Relaxed structures from a DFT study of Fe on Sn's site in SnO2 (P42/mnm)

They can include metastable forms and reference structures, such as a clean host or a free molecule. Learned potentials proposed many of the starting structures, and made any amorphous part.

A periodic cell (FeO48Sn23, charge +2, net moment 4 μB), relaxed in HSE06 with forces of up to 0.12 eV/Å left:
72
Lattice="9.5187 0 0 0 9.5187 0 0 0 9.6027" pbc="T T T"
O 1.383 1.382 -0.001
O 8.678 0.876 1.413
O 0.874 8.676 1.409
O 3.828 0.916 1.597
Sn 2.374 2.374 1.622
Sn 7.139 2.392 1.578
O 0.915 3.828 1.596
O 5.672 3.842 1.596
O 3.844 5.671 1.595
O 8.603 5.719 1.58
Sn 2.394 7.137 1.578
O 5.717 8.603 1.581
Sn 7.088 7.089 1.651
Sn 4.766 0.003 3.197
O 1.435 1.435 3.185
O 6.273 1.423 3.172
O 3.286 3.286 3.205
O 8.088 3.271 3.177
Sn 4.742 4.741 3.212
Sn 0.003 4.765 3.196
O 6.203 6.203 3.23
O 1.423 6.272 3.172
O 3.271 8.089 3.176
O 8.065 8.067 3.174
Sn 9.511 9.51 3.171
O 3.85 0.929 4.8
O 8.601 0.903 4.799
Sn 2.364 2.363 4.8
Sn 7.154 2.372 4.8
O 0.93 3.849 4.799
O 5.676 3.807 4.8
O 3.808 5.675 4.8
O 8.592 5.679 4.799
Sn 7.147 7.146 4.8
Sn 2.373 7.154 4.8
O 0.904 8.6 4.8
O 5.68 8.591 4.8
Sn 4.766 0.002 6.403
O 1.436 1.435 6.415
O 6.273 1.422 6.427
O 3.286 3.285 6.395
O 8.09 3.27 6.423
Sn 4.742 4.742 6.388
Sn 0.004 4.765 6.402
O 6.204 6.203 6.37
O 1.424 6.272 6.427
O 3.272 8.088 6.423
O 8.067 8.064 6.426
Sn 9.511 9.511 6.429
Sn 7.09 7.088 7.95
O 3.829 0.914 8.003
Sn 2.375 2.373 7.978
Sn 7.139 2.392 8.021
O 0.915 3.827 8.003
O 5.673 3.842 8.004
O 3.843 5.672 8.004
O 8.605 5.717 8.019
Sn 2.393 7.139 8.021
O 5.72 8.603 8.02
O 8.677 0.874 8.188
O 0.877 8.677 8.185
Sn 4.755 0.008 9.602
Fe 0.104 0.102 9.601
O 6.211 1.466 9.601
O 3.254 3.253 9.601
O 8.048 3.329 9.601
Sn 4.744 4.743 9.601
Sn 0.01 4.755 9.602
O 1.468 6.21 9.601
O 6.248 6.247 9.601
O 3.33 8.047 9.602
O 8.185 8.185 9.601

A periodic cell (FeO48Sn23, charge -4), relaxed in HSE06:
72
Lattice="9.5187 0 0 0 9.5187 0 0 0 9.6027" pbc="T T T"
Sn 4.757 0.011 0
Fe 9.516 0.011 0
O 1.436 1.453 0
O 6.184 1.481 -0.001
O 3.3 3.312 0
O 8.049 3.339 -0.001
Sn 4.756 4.771 0
Sn 9.516 4.77 0
O 1.464 6.201 0.001
O 6.212 6.229 0
O 3.328 8.06 0.001
O 8.078 8.088 0
O 3.83 0.928 1.607
O 8.594 0.927 1.593
Sn 2.333 2.348 1.573
Sn 7.179 2.347 1.592
O 0.917 3.847 1.602
O 5.696 3.832 1.595
O 3.816 5.708 1.602
O 8.596 5.694 1.607
Sn 2.333 7.193 1.593
Sn 7.179 7.194 1.572
O 0.918 8.613 1.589
O 5.683 8.612 1.602
Sn 9.516 0.011 3.146
Sn 4.757 0.011 3.199
O 1.456 1.473 3.218
O 6.204 1.468 3.206
O 3.296 3.308 3.181
O 8.062 3.319 3.206
Sn 4.756 4.77 3.185
Sn 9.516 4.77 3.2
O 1.451 6.221 3.207
O 6.217 6.233 3.181
O 3.309 8.073 3.207
O 8.057 8.067 3.218
O 3.837 0.941 4.804
O 8.596 0.928 4.803
Sn 2.388 2.403 4.801
Sn 7.146 2.38 4.801
O 5.684 3.846 4.799
O 0.93 3.855 4.799
O 3.829 5.696 4.805
O 8.583 5.686 4.804
Sn 7.124 7.138 4.801
Sn 2.366 7.16 4.802
O 0.916 8.613 4.8
O 5.675 8.6 4.799
Sn 4.756 0.011 6.404
O 1.456 1.473 6.386
O 6.203 1.468 6.396
O 3.296 3.308 6.422
O 8.061 3.32 6.396
Sn 4.756 4.77 6.418
Sn 9.516 4.77 6.404
O 1.45 6.222 6.398
O 6.217 6.233 6.423
O 3.308 8.074 6.397
O 8.057 8.067 6.386
Sn 9.514 0.013 6.457
O 3.83 0.928 8.002
O 8.595 0.927 8.014
Sn 2.333 2.348 8.031
Sn 7.179 2.346 8.01
O 0.917 3.847 7.996
O 5.697 3.832 8.002
O 3.816 5.708 8.008
O 8.595 5.694 8.001
Sn 2.333 7.193 8.012
Sn 7.179 7.194 8.031
O 0.918 8.613 8.011
O 5.682 8.613 7.996

A periodic cell (FeO48Sn23, charge +2, net moment 4 μB), relaxed in HSE06 with forces of up to 0.19 eV/Å left:
72
Lattice="9.5187 0 0 0 9.5187 0 0 0 9.6027" pbc="T T T"
O 8.644 0.846 1.415
O 0.848 8.646 1.413
O 3.802 0.915 1.582
Sn 7.129 2.381 1.58
O 0.915 3.803 1.583
O 5.676 3.847 1.594
O 3.848 5.675 1.593
O 8.607 5.694 1.597
Sn 2.383 7.128 1.58
Sn 7.15 7.149 1.622
O 5.694 8.606 1.597
Sn 2.423 2.424 1.651
Sn 0.009 0.009 3.17
O 6.249 1.432 3.178
O 1.453 1.454 3.175
O 3.316 3.315 3.228
O 8.093 3.251 3.174
Sn 4.778 4.776 3.211
Sn 9.518 4.754 3.2
O 1.432 6.249 3.176
O 6.234 6.233 3.204
O 3.252 8.093 3.173
O 8.085 8.084 3.185
Sn 4.754 9.517 3.2
O 3.839 0.928 4.8
O 8.617 0.917 4.8
Sn 2.371 2.37 4.8
Sn 7.149 2.365 4.801
O 0.93 3.838 4.8
O 5.709 3.843 4.8
O 3.844 5.708 4.799
O 8.591 5.674 4.8
Sn 2.366 7.148 4.799
Sn 7.158 7.158 4.8
O 0.918 8.616 4.799
O 5.674 8.59 4.799
Sn 0.009 0.008 6.429
O 6.25 1.431 6.423
O 1.455 1.452 6.424
O 3.316 3.315 6.372
O 8.094 3.251 6.427
Sn 0 4.753 6.4
Sn 4.777 4.777 6.388
O 1.433 6.248 6.422
O 6.233 6.233 6.395
O 3.252 8.092 6.426
O 8.085 8.085 6.414
Sn 4.755 9.517 6.399
Sn 2.425 2.422 7.948
O 3.804 0.914 8.017
Sn 7.129 2.382 8.02
O 0.916 3.801 8.018
O 5.676 3.847 8.006
O 3.848 5.675 8.006
O 8.607 5.693 8.002
Sn 2.382 7.128 8.019
Sn 7.15 7.149 7.977
O 5.694 8.606 8.003
O 8.648 0.847 8.187
O 0.847 8.643 8.185
O 1.318 1.317 9.601
O 6.194 1.471 9.601
O 3.265 3.264 9.601
O 8.052 3.309 9.601
Sn 4.775 4.774 9.601
Sn 9.512 4.764 9.601
O 1.472 6.193 9.601
O 6.27 6.269 9.601
O 3.31 8.051 9.601
O 8.148 8.147 9.601
Fe 9.42 9.419 9.601
Sn 4.765 9.511 9.601

A periodic cell (FeO48Sn23, charge -4, net moment 4 μB), relaxed in HSE06 with forces of up to 0.16 eV/Å left:
72
Lattice="9.5187 0 0 0 9.5187 0 0 0 9.6027" pbc="T T T"
O 1.468 6.196 -0.001
O 3.325 8.051 -0.001
O 3.836 0.919 1.606
Sn 2.356 2.355 1.58
Sn 7.17 2.35 1.603
O 0.921 3.835 1.601
O 5.696 3.824 1.596
O 3.825 5.694 1.601
O 8.6 5.683 1.606
Sn 2.35 7.169 1.604
Sn 7.165 7.164 1.58
O 5.685 8.599 1.601
O 8.576 0.942 1.665
O 0.944 8.576 1.661
Sn 0.002 -0.001 3.169
Sn 4.761 0 3.201
O 1.465 1.465 3.212
O 6.187 1.471 3.212
O 3.303 3.302 3.187
O 8.049 3.332 3.212
Sn 0.001 4.759 3.201
Sn 4.76 4.76 3.188
O 1.472 6.186 3.213
O 6.217 6.217 3.187
O 3.335 8.047 3.213
O 8.055 8.054 3.212
O 3.832 0.923 4.802
O 8.596 0.923 4.802
Sn 2.387 2.386 4.8
Sn 7.147 2.372 4.8
O 0.925 3.832 4.797
O 5.684 3.836 4.797
O 3.837 5.682 4.803
O 8.596 5.687 4.802
Sn 2.373 7.146 4.8
Sn 7.134 7.133 4.8
O 0.924 8.596 4.797
O 5.689 8.595 4.798
Sn 0 0.001 6.431
Sn 4.76 0 6.399
O 1.465 1.465 6.388
O 6.186 1.472 6.387
O 3.303 3.302 6.412
O 8.049 3.333 6.387
Sn 0.001 4.76 6.399
Sn 4.761 4.759 6.411
O 1.472 6.187 6.387
O 6.218 6.217 6.412
O 3.334 8.048 6.387
O 8.056 8.054 6.388
O 8.576 0.942 7.938
O 0.944 8.576 7.935
O 3.835 0.919 7.999
Sn 7.17 2.349 7.996
Sn 2.356 2.355 8.02
O 0.921 3.836 7.994
O 5.696 3.824 7.998
O 3.825 5.694 8.004
O 8.6 5.684 7.999
Sn 2.351 7.169 7.997
Sn 7.165 7.164 8.02
O 5.685 8.599 7.993
Fe 0.001 0 9.601
Sn 4.761 0 9.601
O 1.472 1.471 9.601
O 6.196 1.468 9.6
O 3.315 3.314 9.601
O 8.052 3.323 9.6
Sn 0.001 4.76 9.601
Sn 4.76 4.759 9.601
O 6.206 6.205 9.601
O 8.049 8.047 9.601

A periodic cell (FeO48Sn23, net moment 4 μB), relaxed in HSE06:
72
Lattice="9.5187 0 0 0 9.5187 0 0 0 9.6027" pbc="T T T"
O 6.202 1.469 0.005
O 8.051 3.318 0.005
O 0.854 8.665 1.444
O 3.835 0.92 1.596
O 8.602 0.918 1.558
Sn 2.356 2.358 1.586
Sn 7.153 2.366 1.605
O 0.914 3.833 1.602
O 5.687 3.833 1.599
O 3.837 5.683 1.597
O 8.6 5.685 1.596
Sn 2.371 7.149 1.565
Sn 7.161 7.164 1.586
O 5.686 8.606 1.602
Sn 4.757 0.007 3.196
Sn 9.49 0.03 3.173
O 1.459 1.444 3.201
O 6.227 1.453 3.213
O 3.297 3.293 3.19
O 8.066 3.293 3.213
Sn 4.765 4.755 3.195
Sn 9.513 4.763 3.196
O 6.227 6.222 3.19
O 1.43 6.257 3.168
O 3.263 8.091 3.167
O 8.075 8.061 3.201
O 3.849 0.929 4.806
O 8.604 0.916 4.825
Sn 2.385 2.384 4.8
Sn 7.148 2.372 4.819
O 0.929 3.848 4.794
O 5.686 3.834 4.811
O 3.835 5.685 4.788
O 8.591 5.671 4.806
Sn 2.373 7.147 4.781
Sn 7.136 7.135 4.8
O 0.917 8.602 4.774
O 5.672 8.59 4.794
O 6.258 1.428 6.432
O 1.445 1.458 6.399
O 3.294 3.297 6.41
O 8.091 3.262 6.432
Sn 0.008 4.756 6.404
Sn 4.755 4.764 6.405
O 1.454 6.226 6.387
O 6.223 6.226 6.41
O 3.294 8.066 6.387
O 8.062 8.075 6.399
Sn 0.031 9.489 6.426
Sn 4.763 9.512 6.404
O 3.834 0.913 7.998
Sn 2.359 2.355 8.014
Sn 7.149 2.37 8.034
O 0.92 3.834 8.004
O 5.684 3.836 8.002
O 3.834 5.686 8.001
O 8.607 5.686 7.998
Sn 2.367 7.152 7.995
Sn 7.165 7.161 8.014
O 0.919 8.601 8.042
O 5.686 8.599 8.004
O 8.666 0.853 8.155
Fe 0 -0.001 9.601
Sn 4.76 0 9.601
O 1.42 1.419 9.601
O 3.291 3.29 9.601
Sn 0.001 4.759 9.601
Sn 4.76 4.759 9.601
O 1.47 6.201 9.595
O 6.23 6.229 9.601
O 3.318 8.05 9.595
O 8.101 8.101 9.601

A periodic cell (FeO48Sn23, charge +2), relaxed in DD-RSH-CAM with forces of up to 0.22 eV/Å left:
72
Lattice="9.5187 0 0 0 9.5187 0 0 0 9.6027" pbc="T T T"
Sn 4.76 -0.001 0
O 1.307 1.309 0.003
O 1.47 6.209 -0.001
O 3.311 8.05 -0.001
O 8.21 8.211 0.002
O 8.655 0.864 1.459
O 0.87 8.649 1.458
O 3.821 0.914 1.59
Sn 2.375 2.376 1.618
Sn 7.131 2.388 1.58
O 0.913 3.822 1.589
O 5.672 3.848 1.589
O 3.848 5.671 1.589
O 8.606 5.698 1.59
Sn 2.39 7.13 1.582
Sn 7.144 7.145 1.618
O 5.698 8.606 1.589
Sn 4.762 0 3.198
O 1.444 1.45 3.186
O 6.251 1.442 3.177
O 3.295 3.294 3.2
O 8.078 3.269 3.177
Sn 0.001 4.758 3.198
Sn 4.76 4.76 3.204
O 6.226 6.225 3.2
O 1.439 6.251 3.176
O 3.269 8.081 3.176
O 8.07 8.075 3.186
Sn 0.003 9.516 3.182
O 3.847 0.926 4.799
O 8.607 0.912 4.798
Sn 2.384 2.384 4.8
Sn 7.147 2.373 4.802
O 0.927 3.847 4.801
O 5.688 3.832 4.8
O 3.834 5.686 4.8
O 8.593 5.673 4.799
Sn 2.375 7.145 4.798
Sn 7.136 7.136 4.801
O 0.915 8.605 4.799
O 5.673 8.593 4.8
Sn 0.001 -0.001 6.416
O 1.449 1.445 6.413
O 6.251 1.438 6.423
O 3.294 3.294 6.401
O 8.082 3.269 6.423
Sn 0.002 4.761 6.402
Sn 4.761 4.759 6.397
O 1.444 6.249 6.421
O 6.226 6.226 6.402
O 3.271 8.076 6.421
O 8.075 8.07 6.413
Sn 4.759 9.518 6.402
O 3.817 0.907 8.012
Sn 2.375 2.373 7.982
Sn 7.132 2.387 8.017
O 0.909 3.816 8.011
O 5.673 3.846 8.011
O 3.847 5.672 8.01
O 8.612 5.702 8.012
Sn 2.386 7.133 8.018
Sn 7.147 7.145 7.982
O 5.704 8.611 8.011
O 8.652 0.868 8.138
O 0.865 8.654 8.136
O 6.21 1.468 9.601
O 3.243 3.243 9.601
O 8.052 3.309 9.601
Sn 0.002 4.76 9.602
Sn 4.76 4.76 9.6
O 6.276 6.276 9.601
Fe 0.004 9.517 9.595

A periodic cell (FeO48Sn23, charge +2, net moment 6 μB), relaxed in DD-RSH-CAM with forces of up to 0.13 eV/Å left:
72
Lattice="9.5187 0 0 0 9.5187 0 0 0 9.6027" pbc="T T T"
O 8.644 0.876 1.476
O 0.878 8.642 1.476
O 3.821 0.924 1.586
Sn 7.133 2.386 1.588
O 0.925 3.822 1.586
O 5.673 3.846 1.599
O 3.848 5.672 1.599
O 8.595 5.699 1.586
Sn 2.387 7.133 1.587
O 5.698 8.594 1.586
Sn 2.453 2.454 1.664
Sn 7.066 7.066 1.664
Sn 0.001 0 3.177
Sn 4.76 0 3.203
O 6.248 1.437 3.18
O 1.461 1.461 3.172
O 3.312 3.311 3.244
O 8.083 3.272 3.181
Sn 0.001 4.759 3.203
Sn 4.76 4.76 3.218
O 1.438 6.247 3.18
O 6.209 6.208 3.243
O 3.273 8.081 3.18
O 8.059 8.059 3.172
O 3.838 0.92 4.8
O 8.606 0.913 4.801
Sn 2.353 2.352 4.8
Sn 7.143 2.377 4.8
O 0.921 3.837 4.8
O 5.689 3.831 4.8
O 3.832 5.688 4.8
O 8.6 5.682 4.8
Sn 2.377 7.142 4.8
Sn 7.168 7.167 4.8
O 0.914 8.606 4.799
O 5.683 8.599 4.8
Sn 0.001 0 6.422
Sn 4.76 0 6.397
O 6.248 1.437 6.42
O 1.462 1.46 6.427
O 3.312 3.311 6.356
O 8.082 3.272 6.42
Sn 0.001 4.759 6.397
Sn 4.761 4.759 6.382
O 1.438 6.247 6.419
O 6.209 6.208 6.356
O 3.273 8.082 6.419
O 8.06 8.057 6.427
Sn 2.454 2.453 7.935
Sn 7.067 7.065 7.935
O 3.823 0.925 8.013
Sn 7.134 2.386 8.013
O 0.925 3.82 8.014
O 5.673 3.847 8.001
O 3.848 5.672 8
O 8.595 5.697 8.013
Sn 2.387 7.132 8.012
O 5.7 8.594 8.014
O 8.643 0.876 8.123
O 0.877 8.643 8.124
Fe 0.001 0 9.601
Sn 4.76 0 9.601
O 1.454 1.454 9.601
O 6.215 1.46 9.602
O 3.289 3.289 9.601
O 8.06 3.304 9.601
Sn 0.001 4.759 9.601
Sn 4.76 4.759 9.601
O 1.461 6.214 9.601
O 6.231 6.23 9.601
O 3.306 8.059 9.601
O 8.066 8.065 9.601

A periodic cell (FeO48Sn23, charge +1, net moment 3 μB), relaxed in DD-RSH-CAM with forces of up to 0.18 eV/Å left:
72
Lattice="9.5187 0 0 0 9.5187 0 0 0 9.6027" pbc="T T T"
Sn 4.773 4.774 0.001
Sn 9.509 4.767 -0.001
Fe 9.394 9.39 0.004
O 8.625 0.881 1.504
O 0.882 8.624 1.504
O 3.814 0.927 1.585
Sn 7.139 2.371 1.591
O 0.927 3.813 1.585
O 5.672 3.833 1.603
O 3.833 5.671 1.603
O 8.6 5.666 1.602
Sn 2.371 7.139 1.591
Sn 7.138 7.137 1.598
O 5.667 8.6 1.602
Sn 2.453 2.452 1.658
Sn 0.008 0.006 3.164
O 6.231 1.444 3.192
O 1.472 1.472 3.182
O 3.326 3.325 3.241
O 8.081 3.265 3.189
Sn 4.788 4.786 3.209
Sn 9.513 4.755 3.2
O 1.446 6.229 3.191
O 6.235 6.234 3.202
O 3.267 8.08 3.188
O 8.07 8.07 3.188
Sn 4.756 9.512 3.2
O 3.841 0.924 4.801
O 8.621 0.922 4.796
Sn 2.373 2.372 4.8
Sn 7.144 2.368 4.8
O 0.924 3.839 4.802
O 5.709 3.852 4.802
O 3.854 5.707 4.8
O 8.594 5.668 4.802
Sn 2.371 7.142 4.799
Sn 7.16 7.159 4.799
O 0.924 8.618 4.793
O 5.67 8.593 4.802
Sn 0.01 0.003 6.412
O 6.236 1.443 6.414
O 1.472 1.469 6.417
O 3.325 3.325 6.36
O 8.083 3.259 6.418
Sn 4.787 4.788 6.39
Sn 9.514 4.755 6.402
O 1.444 6.234 6.412
O 6.236 6.235 6.397
O 3.261 8.082 6.416
O 8.072 8.07 6.41
Sn 4.756 9.512 6.401
Sn 2.453 2.452 7.942
O 3.815 0.927 8.015
Sn 7.127 2.381 8.015
O 0.928 3.813 8.016
O 5.668 3.837 7.998
O 3.836 5.669 7.997
O 8.6 5.665 7.997
Sn 2.379 7.131 8.012
Sn 7.137 7.136 8.001
O 5.667 8.599 7.998
O 8.636 0.877 8.089
O 0.876 8.633 8.088
O 1.436 1.434 9.601
O 6.206 1.465 9.601
O 3.296 3.296 9.601
O 8.058 3.296 9.6
O 1.465 6.206 9.6
O 6.215 6.214 9.601
O 8.03 8.029 9.599
O 3.295 8.058 9.6
Sn 4.767 9.508 9.602

A periodic cell (FeO48Sn23, charge +1, net moment 7 μB), relaxed in DD-RSH-CAM with forces of up to 0.18 eV/Å left:
72
Lattice="9.5187 0 0 0 9.5187 0 0 0 9.6027" pbc="T T T"
O 3.294 3.279 0.003
O 8.062 3.3 -0.001
Sn 4.799 4.737 0.016
Sn 9.51 4.763 -0.001
O 6.221 6.207 0.002
Fe 9.298 9.464 0.087
O 0.897 8.621 1.549
O 3.802 0.915 1.578
O 8.588 0.929 1.593
Sn 7.143 2.377 1.602
O 0.93 3.813 1.584
O 5.671 3.833 1.615
O 3.825 5.682 1.586
O 8.615 5.677 1.599
Sn 7.143 7.133 1.601
Sn 2.346 7.169 1.592
O 5.671 8.598 1.598
Sn 2.444 2.443 1.663
Sn 0.019 0 3.158
O 1.479 1.476 3.19
O 6.194 1.468 3.195
O 3.322 3.328 3.239
O 8.056 3.31 3.195
Sn -0.001 4.756 3.203
Sn 4.76 4.808 3.202
O 1.454 6.224 3.201
O 6.23 6.235 3.2
O 3.281 8.071 3.198
O 8.068 8.063 3.192
Sn 4.756 9.514 3.2
O 8.588 0.949 4.75
O 3.831 0.911 4.804
Sn 2.377 2.369 4.8
Sn 7.123 2.392 4.786
O 0.926 3.834 4.806
O 5.696 3.862 4.786
O 3.85 5.708 4.814
O 8.611 5.685 4.806
Sn 2.363 7.155 4.805
Sn 7.164 7.156 4.797
O 0.906 8.634 4.816
O 5.682 8.596 4.803
Sn 4.762 0 6.398
Sn 9.441 0.094 6.358
O 1.471 1.453 6.427
O 6.225 1.454 6.398
O 3.33 3.313 6.361
O 8.07 3.28 6.398
Sn 9.513 4.748 6.4
Sn 4.813 4.757 6.38
O 1.461 6.22 6.424
O 6.244 6.23 6.396
O 3.284 8.063 6.425
O 8.088 8.07 6.423
Sn 2.454 2.449 7.943
O 3.806 0.917 8.013
O 8.623 0.899 8.035
Sn 7.16 2.359 8.005
O 0.932 3.808 8.017
O 5.689 3.816 7.997
O 3.886 5.618 8
O 8.611 5.675 7.996
Sn 2.48 7.036 8.003
Sn 7.128 7.129 8.002
O 5.668 8.596 7.996
O 0.913 8.573 8.051
O 1.422 1.399 9.585
O 6.215 1.46 9.601
O 1.469 6.21 9.579
O 8.044 8.027 9.587
O 3.291 8.063 9.577
Sn 4.774 9.516 9.601

A periodic cell (FeO48Sn23, net moment 2 μB), relaxed in DD-RSH-CAM with forces of up to 0.17 eV/Å left:
72
Lattice="9.5187 0 0 0 9.5187 0 0 0 9.6027" pbc="T T T"
Fe 0.001 0.002 0.001
O 8.643 0.877 1.495
O 0.879 8.643 1.494
O 3.826 0.906 1.597
Sn 2.343 2.342 1.595
Sn 7.165 2.355 1.58
O 0.908 3.826 1.597
O 5.683 3.837 1.59
O 3.837 5.681 1.589
O 8.612 5.693 1.597
Sn 2.356 7.163 1.582
Sn 7.178 7.177 1.594
O 5.694 8.613 1.597
Sn 4.76 -0.001 3.197
O 6.244 1.444 3.187
O 1.454 1.455 3.207
O 3.294 3.292 3.188
O 8.076 3.275 3.188
Sn 0.001 4.759 3.197
Sn 4.76 4.76 3.19
O 1.444 6.243 3.188
O 6.227 6.227 3.187
O 3.277 8.075 3.188
O 8.065 8.065 3.206
Sn 0.002 9.517 3.165
O 3.854 0.93 4.799
O 8.605 0.914 4.8
Sn 2.388 2.387 4.801
Sn 7.149 2.37 4.801
O 5.684 3.837 4.8
O 0.93 3.853 4.8
O 3.837 5.682 4.8
O 8.589 5.665 4.799
Sn 2.371 7.149 4.8
Sn 7.133 7.132 4.8
O 0.916 8.605 4.799
O 5.667 8.589 4.8
Sn 4.76 0 6.402
O 6.244 1.443 6.412
O 1.454 1.454 6.394
O 3.294 3.292 6.412
O 8.077 3.276 6.412
Sn 0.001 4.76 6.402
Sn 4.76 4.76 6.411
O 1.444 6.243 6.411
O 6.227 6.227 6.412
O 3.277 8.076 6.412
O 8.066 8.063 6.394
Sn 0.001 9.518 6.434
O 3.826 0.906 8.003
Sn 2.344 2.343 8.004
Sn 7.165 2.354 8.018
O 0.908 3.826 8.003
O 5.684 3.836 8.01
O 3.836 5.683 8.01
O 8.613 5.693 8.002
Sn 2.355 7.165 8.017
Sn 7.177 7.176 8.006
O 5.694 8.612 8.002
O 8.644 0.876 8.104
O 0.877 8.644 8.107
Sn 4.761 -0.001 9.601
O 1.369 1.369 9.601
O 6.2 1.472 9.601
O 3.258 3.257 9.602
O 8.049 3.318 9.601
Sn 0.001 4.76 9.601
Sn 4.761 4.759 9.6
O 1.472 6.201 9.601
O 6.261 6.261 9.601
O 3.319 8.046 9.601
O 8.151 8.149 9.601

A periodic cell (FeO48Sn23, net moment 4 μB), relaxed in DD-RSH-CAM with forces of up to 0.15 eV/Å left:
72
Lattice="9.5187 0 0 0 9.5187 0 0 0 9.6027" pbc="T T T"
O 3.304 8.062 -0.001
O 3.812 0.925 1.584
O 8.602 0.905 1.568
Sn 7.161 2.352 1.595
O 0.925 3.81 1.585
O 5.675 3.828 1.599
O 3.829 5.675 1.596
O 8.604 5.668 1.603
Sn 7.14 7.14 1.601
Sn 2.352 7.161 1.596
O 0.905 8.607 1.561
O 5.669 8.604 1.604
Sn 2.447 2.447 1.663
Sn 0.006 0.005 3.162
O 1.481 1.478 3.187
O 6.207 1.464 3.201
O 3.327 3.326 3.24
O 8.063 3.293 3.198
Sn 4.785 4.787 3.2
Sn 9.514 4.757 3.203
O 1.461 6.207 3.199
O 6.233 6.231 3.201
O 3.292 8.067 3.196
O 8.061 8.058 3.193
Sn 4.758 9.515 3.203
O 3.835 0.92 4.8
O 8.619 0.923 4.801
Sn 2.372 2.371 4.8
Sn 7.146 2.369 4.802
O 0.92 3.833 4.799
O 5.702 3.858 4.8
O 3.859 5.702 4.801
O 8.6 5.677 4.8
Sn 2.37 7.145 4.798
Sn 7.161 7.16 4.8
O 0.924 8.617 4.8
O 5.678 8.599 4.8
Sn 0.007 0.004 6.439
O 1.48 1.479 6.412
O 6.21 1.459 6.401
O 3.327 3.327 6.359
O 8.067 3.291 6.404
Sn 4.787 4.785 6.402
Sn 9.516 4.756 6.397
O 1.464 6.205 6.398
O 6.233 6.231 6.397
O 3.294 8.064 6.401
O 8.059 8.061 6.406
Sn 4.758 9.514 6.397
Sn 2.448 2.446 7.936
O 3.812 0.924 8.014
O 8.608 0.905 8.038
Sn 7.162 2.351 8.006
O 0.926 3.81 8.016
O 5.676 3.827 8.002
O 3.828 5.676 8.001
O 8.606 5.669 7.995
Sn 7.141 7.139 7.998
Sn 2.352 7.161 8.004
O 0.906 8.6 8.032
O 5.669 8.603 7.996
O 1.43 1.428 9.6
O 6.201 1.465 9.601
O 3.288 3.287 9.601
O 8.063 3.305 9.601
Sn 4.772 4.77 9.599
Sn 9.512 4.77 9.601
O 1.467 6.2 9.602
O 6.215 6.214 9.601
O 8.023 8.023 9.601
Fe 9.388 9.387 9.6
Sn 4.771 9.51 9.601

A periodic cell (FeO48Sn23, charge -1, net moment 5 μB), relaxed in DD-RSH-CAM:
72
Lattice="9.5187 0 0 0 9.5187 0 0 0 9.6027" pbc="T T T"
O 3.84 0.914 1.601
O 8.604 0.916 1.587
Sn 2.359 2.358 1.585
Sn 7.165 2.355 1.594
O 0.914 3.839 1.602
O 5.686 3.833 1.601
O 3.834 5.685 1.6
O 8.606 5.68 1.601
Sn 2.356 7.164 1.594
Sn 7.162 7.161 1.585
O 0.917 8.602 1.587
O 5.681 8.605 1.602
Sn 0.001 0 3.169
Sn 4.76 0 3.199
O 1.464 1.463 3.207
O 6.217 1.46 3.203
O 3.297 3.296 3.192
O 8.059 3.302 3.203
Sn 0.001 4.759 3.199
Sn 4.76 4.759 3.191
O 1.461 6.216 3.203
O 6.224 6.223 3.192
O 3.303 8.058 3.203
O 8.057 8.056 3.207
O 3.845 0.921 4.8
O 8.602 0.918 4.8
Sn 2.384 2.383 4.8
Sn 7.146 2.373 4.8
O 0.922 3.844 4.8
O 5.679 3.84 4.8
O 3.841 5.679 4.8
O 8.598 5.675 4.8
Sn 2.374 7.145 4.8
Sn 7.136 7.136 4.8
O 0.918 8.601 4.8
O 5.676 8.597 4.8
Sn 0.001 0 6.431
Sn 4.76 0 6.401
O 1.464 1.463 6.393
O 6.217 1.46 6.396
O 3.297 3.296 6.407
O 8.059 3.302 6.396
Sn 0.001 4.759 6.401
Sn 4.76 4.759 6.409
O 1.461 6.216 6.396
O 6.224 6.223 6.407
O 3.303 8.059 6.396
O 8.056 8.056 6.393
O 3.84 0.914 7.998
O 8.603 0.916 8.012
Sn 2.359 2.358 8.014
Sn 7.165 2.355 8.005
O 0.915 3.839 7.998
O 5.686 3.833 7.999
O 3.834 5.686 7.999
O 8.606 5.68 7.998
Sn 2.356 7.164 8.005
Sn 7.162 7.161 8.014
O 0.917 8.603 8.013
O 5.681 8.605 7.998
Fe 0.001 0 9.601
Sn 4.76 0 9.601
O 1.458 1.457 9.601
O 6.202 1.47 9.601
O 3.3 3.3 9.601
O 8.049 3.317 9.601
Sn 0.001 4.759 9.601
Sn 4.76 4.759 9.601
O 1.471 6.201 9.601
O 6.22 6.219 9.601
O 3.318 8.049 9.601
O 8.063 8.062 9.601
